Cs2NaYF6 (Fm-3m): calculated and measured properties

Lattice constant a
- measured: 9.057 Å (powder X-ray diffraction)
- measured: 9.075 Å (powder, diffraction)
- calculated, DFT-LDA: 8.783 Å
- calculated, DFT (PBE): 9.203 Å

Highest zone-center phonon (calculated without LO-TO splitting)
- measured: 468 cm⁻¹
- calculated, DFT-LDA: 493.8 cm⁻¹